ZrSiC2 (R3m), at 5 GPa | DFT-PBE | calculated smallest valence-to-conduction band gap at the same k-point 0.770 eV
AgLiNbO₆Ta (R3, no. 146), [11̄00] axis strained uniaxially by +1% | DFT-PBE | calculated smallest valence-to-conduction band gap at the same k-point 2.186 eV
MoO₃ (Cmcm, no. 63), under biaxial strain of -0.8% in the (010) plane | rev-vdW-DF2 (remark: doubtful: the gap is so narrow that the bands may be crossed or inverted) | calculated smallest valence-to-conduction band gap at the same k-point 0.919 eV [observed: MoO3 (orthorhombic alpha-MoO3, Pnma): smallest direct gap 3.2 eV (nanostructure, diffuse reflectance spectroscopy)]
C₂SiTi (R3m, no. 160), under biaxial strain of -1% in the (0001) plane | HSEsol | calculated smallest valence-to-conduction band gap at the same k-point 2.147 eV
BrI₂PbRb (Pmmm, no. 47), external pressure of 1.5 GPa | revTPSS | calculated smallest valence-to-conduction band gap at the same k-point 2.316 eV
LaScTe₃ (P3m1, no. 156), fixed LaAlTe₃ cell | DFT (LDA) | calculated smallest valence-to-conduction band gap at the same k-point 0.916 eV
Mg₂Se₅Zn₃ (R3m, no. 160) | HSE06+D3(BJ)-ATM | calculated smallest valence-to-conduction band gap at the same k-point 2.714 eV
Li₂O₆SnW (P4/m, no. 83), external pressure of 2.5 GPa | WC | calculated smallest valence-to-conduction band gap at the same k-point 2.535 eV
ZnAl2O4 spinel (Fd-3m), +2.4% biaxial strain in the (001) plane | DFT (LDA) | calculated smallest valence-to-conduction band gap at the same k-point 4.001 eV
WTe2, sheet | HSE06@PBE | calculated smallest valence-to-conduction band gap at the same k-point 1.665 eV
CdLu₂S₄ (Fd3̄m, no. 227), under biaxial strain of +1.6% in the (001) plane | vdW-DF-C09 | calculated smallest valence-to-conduction band gap at the same k-point 0.880 eV [observed: unstrained CdLu2S4 (Fd-3m): band gap 2.5 eV (powder, 300 K, optical)]
CdHgZn2S4 (P3m1) | HSE06@PBE | calculated smallest valence-to-conduction band gap at the same k-point 1.585 eV
cubic Cl₃PbRb, external pressure of 2 GPa | GW (G0W0 from PBE) | calculated smallest valence-to-conduction band gap at the same k-point 2.965 eV
AlO₄Ta (I4₁md, no. 109) | HSE06@PBE | calculated smallest valence-to-conduction band gap at the same k-point 4.573 eV
S₂Zr, atomically thin sheet, ε_biax = -1.5% in plane | HSE06@PBE | calculated smallest valence-to-conduction band gap at the same k-point 2.329 eV
AlInN₂ (P3m1, no. 156), under biaxial strain of +2% in the (0001) plane | HSEsol | calculated smallest valence-to-conduction band gap at the same k-point 1.924 eV [observed: Al0.5In0.5N (alloy, wurtzite, P63mc): optical gap 2.56 eV (film, sputtered on sapphire, degenerate n-type 10^20-10^21 cm-3, Burstein-Moss shifted)]